Calculated properties

crystal & space group & system & functional & remark & result & experiment \\
\hline
WCu$_{2}$S$_{2}$Se$_{2}$ & P2, No. 3 & uniaxially strained by +3% along [010] & GLLB-SC & - & calculated band gap 1.71 eV & - \\
Cu$_{3}$Mn & Cmmm, No. 65 & - & PBE & not the ground state & net spin moment 0.91 μB/atom & - \\
TaTiTe$_{4}$ & P$\bar{3}$m1, No. 164 & - & MACE-MPA-0 (machine-learned potential) & doubtful: it includes the strain energy of another functional's geometry & ΔH$_{f}$ -0.54 eV per atom & - \\
Hf2GeSiO8 & I-4m2 & - & MACE-MPA-0+D3(BJ) (machine-learned potential) & - & average volume per atom 11.3 Å³/atom & - \\
MoWSe$_{4}$ & P$\bar{6}$m2, No. 187 & biaxially strained by -1.5% in the (0001) plane & PET-MAD-S 1.6+D3(BJ) (machine-learned potential) & - & average volume per atom 20.3 Å³/atom & - \\
Se$_{3}$Cl$_{2}$ & P2$_{1}$/c, No. 14 & uniaxially strained by -2.4% along [100] & r2SCAN+D3(BJ) & doubtful & hole effective mass m$_{h}$* harmonically averaged over directions 2.662 mₑ & - \\
GaScN$_{2}$ & P$\bar{3}$m1, No. 164 & - & LDA & doubtful: it includes the strain energy of another functional's geometry & ΔH$_{f}$ -1.52 eV per atom & - \\
BiPbO2 & P63/mmc & - & TPSS & - & density of electronic states g(E) within roughly 0.2 eV on either side of the Fermi level 0.492 states/eV per atom & - \\
germanous oxide (GeO) & - & nanosheet & PBE & - & ionization potential 5.38 eV & - \\
lithium iron arsenide (LiFeAs) & P4/nmm, No. 129 & - & PBEsol & - & a 3.743 Å; unit-cell parameter c 6.098 Å; crystal density 5.352 g cm⁻³; average nearest-neighbor distance ⟨d$_{NN}$⟩ 2.441 Å; shortest As nearest-neighbour distance 2.321 Å; maximum first-shell As–neighbour separation r$_{max}$ 2.321 Å & a = 3.776, c = 6.357 Å (single crystal, 300 K, single-crystal X-ray diffraction) \\
WTaAs$_{2}$ & Pmm2, No. 25 & biaxially strained by -2.4% in the (100) plane & PET-OMat-S (machine-learned potential) & - & lowest Γ-point phonon frequency excluding acoustic modes (imaginary reported as negative) 75.37 cm^-1 & - \\
Al2NP & R3m & -1% uniaxial strain along [1-100] & PBEsol & - & lowest Γ-point phonon frequency excluding acoustic modes (imaginary reported as negative) 145.3 cm^-1 & - \\